Formula	Space group	Functional	Result	measured
Nowotny chimney-ladder Mn15Si26	-	BLYP	lattice parameter a 5.572 Å; unit-cell edge length c 66.194 Å	a = 5.525 Å (298 K)
chalcopyrite copper iron sulfide	-	r²SCAN+D4	mean atomic volume 17.8 Å³/atom	volume 18.22 Å³/atom (diffraction)
α-iron tetraphosphide	-	r²SCAN+D4	formation energy -0.38 eV/atom	-
L12 LaPd3	Pm-3m	PBE+D3	lattice parameter a 4.165 Å	a = 4.233 Å (ordered Cu3Au type)